{"formula": "CaAc3P2Te2", "sg": "R-3m", "xc": "linear response in PBEsol", "electron-phonon coupling constant": 0.14}
{"formula": "CuGaI4", "sg": "Pban", "xc": "vdW-DF-cx", "heat of formation [eV atom⁻¹]": -0.35}
{"formula": "layered α-LiAlO2", "xc": "r2SCANh", "magnetization M [μB per atom]": 0.00}
{"formula": "BaInBi", "sg": "P3m1", "xc": "r2SCAN", "magnetization M [μB per atom]": 0.00}
{"formula": "Y2PoS", "sg": "R-3m", "xc": "PBEsol", "ρ(300 K) [uOhm cm]": 58.2}
{"formula": "LaNi2Si2", "sg": "I4/mmm", "xc": "r2SCAN", "mass density [g cm⁻³]": 6.37, "cohesive energy [eV atom⁻¹]": 5.29, "DOS at EF [per eV per atom]": 0.71}
{"formula": "RaB2S4", "sg": "I4/m", "case": "temperature: 300", "xc": "Boltzmann equation in PET-MAD, on a structure that the potential relaxed and DFT didn't", "κC/(κP + κC) at 300 K (phonon BTE, ML potential) [%]": 8, "fractional four-phonon scattering rate Γ4/Γ_tot of heat-carrying phonons at 300 K from the Boltzmann transport equation (BTE) using an ML interatomic potential [%]": 18, "phonon mean free path at 50% cumulative lattice thermal conductivity at 300 K (BTE, machine-learning potential) [nm]": 10.5}
{"formula": "Pt3Si5P", "sg": "Imm2", "xc": "r2SCAN", "heat of formation [eV atom⁻¹]": -0.34}
{"formula": "Ba(OH)I", "sg": "Pnma", "xc": "G₀W₀@r2SCAN (with r2SCAN's spin-orbit coupling added)", "computed G0W0+SOC direct band gap [eV]": 6.17, "computed ΔEg (direct minus fundamental, SOC-corrected G0W0) [eV]": 0.00}
{"formula": "hexagonal Ag2O", "sg": "P-3m1", "xc": "r2SCAN+rVV10", "width of the photon-energy interval showing hyperbolic behaviour [eV]": 0.00, "C*": 12, "L*": 63, "CIELAB a*": 10, "b* (yellowness/blueness)": 5, "lowest plasma energy Ep over electric-field directions [eV]": 4.56}
{"formula": "ZrAl3-type Pd3In", "case": "pair: In Pd", "xc": "a learned potential", "MLIP-predicted minimum pair-swap energy ΔE_swap [eV]": 0.95, "energy above this structure of the most favorable alternative small-cell ordering from a machine-learned interatomic potential [meV per atom]": 5}
{"formula": "NaRaAu", "sg": "Cmcm", "xc": "r2SCAN", "mass density [g cm⁻³]": 6.51, "energy relative to competing phases [meV per atom]": 26, "cohesive energy [eV atom⁻¹]": 2.44, "DOS at EF [per eV per atom]": 0.64}
{"formula": "Rb3BN2", "sg": "R-3c", "xc": "r2SCAN", "computed VBM–CBM gap [eV]": 1.97}
{"formula": "Na2TlBiSe4", "sg": "R-3m", "xc": "r2SCAN", "mass density [g cm⁻³]": 6.15, "energy relative to competing phases [meV per atom]": 15, "cohesive energy [eV atom⁻¹]": 2.84}
{"formula": "Ag4SeS", "sg": "P2_1/m", "xc": "HSE06", "V/N [Å³ per atom]": 23.5}
{"formula": "Hg2CdSe2I2", "sg": "P-4m2", "xc": "r2SCAN+rVV10", "conduction-band density of states effective mass [m₀]": 0.12, "minimum directional electron effective mass [m₀]": 0.12, "electron effective mass in the heaviest direction [m₀]": 0.15, "splitting between the lowest and next conduction bands at the conduction band minimum [eV]": 1.93, "hole density-of-states effective mass [m₀]": 1.62, "lowest hole effective mass in any crystal direction [m₀]": 0.74}
{"formula": "CsCl-type MgRh", "sg": "Pm-3m", "xc": "r2SCAN", "ρ(300 K) [uOhm cm]": 4.4}
{"formula": "ScZnGeP", "sg": "P4/nmm", "xc": "PBEsol", "heat of formation [eV atom⁻¹]": -0.61}
{"formula": "Br3F", "sg": "Cm", "xc": "HSE06", "computed direct gap Eg^dir [eV]": 3.03}
{"formula": "Li3Th2AgSi4", "sg": "C222", "xc": "r2SCAN", "mass density [g cm⁻³]": 6.29, "energy relative to competing phases [meV per atom]": 4, "cohesive energy [eV atom⁻¹]": 4.32, "DOS at EF [per eV per atom]": 0.32}
{"formula": "LiSr2ReO6", "sg": "I4/m", "xc": "r2SCAN", "computed Kane energy parameter of the lowest vertical band-to-band transition [eV]": 0.00}
{"formula": "NaAsS2", "sg": "Cc", "xc": "HSE06", "computed direct gap Eg^dir [eV]": 2.36, "measured": "NaAsS2 (P21/c): band gap = 2.23 eV"}
{"formula": "RhCuBe2", "sg": "Fm-3m", "xc": "r2SCAN", "electrical resistivity of a square nanowire 8 nm wide at 300 K (r2SCAN) [uOhm cm]": 19.8}
{"formula": "LaTeBr", "sg": "P4/nmm", "xc": "a learned potential, quasi-harmonic to first order, on a structure that the potential relaxed and DFT didn't", "orientationally averaged coefficient of linear thermal expansion α at 300 K from a machine-learned interatomic potential [ppm/°C]": 13.5, "mean αL (ML potential, 300–1000 K) [ppm/°C]": 13.7, "average Grüneisen parameter at 300 K from a machine-learning potential": 1.79, "αV KT (300 K, ML potential) [MPa/K]": 2.42, "MLIP-predicted coefficient of thermal expansion αa at 300 K [ppm/°C]": 13.7, "MLIP-predicted axial thermal expansion coefficient αb at 300 K [ppm/°C]": 13.7}